{"compound": "SrZnYTaO6", "space_group": "F-43m, cubic", "method": "SCAN+rVV10", "theoretical smallest direct gap [eV]": 3.236}
{"compound": "Ti2MoGe6", "space_group": "C222, orthorhombic", "system": "(001) biaxial strain, ε = +1%", "method": "DFT (PBEsol)", "density of states within about 0.2 eV of the Fermi level [states/eV per atom]": 0.335, "energy relative to the unstrained cell [meV/atom]": 3.046, "mean in-plane stress, positive in tension [GPa]": 3.095}
{"compound": "CmO2", "space_group": "Fm-3m, cubic", "method": "PBEsol+U", "largest spin moment on one atom [μB]": 6.516}
{"compound": "HfVMo2N2", "space_group": "Amm2, orthorhombic", "method": "MACE-MPA-0 (machine-learned potential)", "volume [Å³ per atom]": 12.7}
{"compound": "C14H10Br2", "space_group": "P21/c", "system": "at 0.5 GPa", "method": "rVV10", "volume [Å³ per atom]": 10.7, "observed": "C14H10Br2 (P21/c) at ambient pressure: volume = 11.83 Å³/atom (293 K, diffraction)"}
{"compound": "Mg6Zn4CdSi", "space_group": "Cmmm, orthorhombic", "method": "DFT (PBEsol)", "remark": "without LO-TO splitting", "highest zone-center phonon frequency [cm⁻¹]": 280}
{"compound": "Al3CdBi", "space_group": "P2_1/m, monoclinic", "method": "DFT (PBEsol)", "density of states within about 0.2 eV of the Fermi level [states/eV per atom]": 0.446}
{"compound": "Pb3CdSnS5", "space_group": "R3m", "method": "DFT (PBEsol)", "volume [Å³ per atom]": 24.0}